crystal & space group & functional & formation energy [eV/atom] & experiment \\
\hline
KLiPdSb2 & Cmcm & r2SCAN+rVV10 & -0.54 & - \\
Y3Al2Si4 & P-6m2 & DFT-r2SCAN & -0.61 & - \\
β-GaS & P6_3/mmc & r2SCAN+rVV10 & -0.77 & formation enthalpy -210 kJ/mol (298 K, thermochemical tables) \\
Rb2NaAlSb2 & Ibam & r2SCAN+rVV10 & -0.61 & - \\
TiWTc2 & Fm-3m & DFT-r2SCAN & -0.45 & - \\
Li2YSbS4 & C2 & DFT-r2SCAN & -1.44 & - \\
Ba(ClO3)2·H2O & C2/c & DFT-r2SCAN & -0.92 & formation enthalpy -1069 kJ/mol for Ba(ClO3)2(H2O), or -0.92329 eV/atom (298 K) \\
Ba2TaO3N & Immm & DFT-HSE06 & -2.52 & - \\
PbLaO2Cl & I4mm & DFT-r2SCAN & -2.58 & - \\
ScMo2GaB4 & P-6m2 & DFT-r2SCAN & -0.60 & - \\
zircon-type ThSiO4 & - & DFT-r2SCAN & -3.63 & formation enthalpy -2117.5 kJ/mol, or -3.6577 eV/atom (thorite, 298.15 K) \\
ZrSnO4 & P2/c & r2SCAN+rVV10 & -2.83 & - \\
Li3Ni5FeO9 & Imm2 & r2SCAN+U & -1.49 & - \\
Nb12SnGeSb2 & Fm-3 & DFT-r2SCAN & -0.32 & - \\
LiPrHoAl & F-43m & DFT-r2SCAN & -0.23 & - \\
ThSbTe & Immm & r2SCAN+rVV10 & -1.17 & - \\
Li2LuIr & F-43m & DFT-r2SCAN & -0.35 & - \\
Ta2Pt3Se8 & Pbam & DFT-r2SCAN & -0.74 & - \\
SrP2O6 & P2_1/c & r2SCAN+rVV10 & -2.72 & SrP2O6 (phase not stated): formation enthalpy -587.5 kcal/mol, or -2.831 eV/atom (derived from vapour pressure data, Knudsen effusion) \\
In3AsSe2I2 & Imm2 & r2SCAN+rVV10 & -0.57 & - \\
AgNbS2 & P6_3/mmc & DFT-r2SCAN & -0.95 & - \\
ZrCoSn & P-62m & DFT-r2SCAN & -0.44 & - \\
Fr2NaAsI6 & Fm-3m & r2SCAN+rVV10 & -1.07 & - \\
Sn3S2Br2 & C2/m & r2SCAN+rVV10 & -0.61 & - \\